Formula; expt.; Method; Calculated band gap [eV]
calcite-type InBO₃; band gap = 5.4 eV (powder); GW (G₀W₀@PBE); 4.49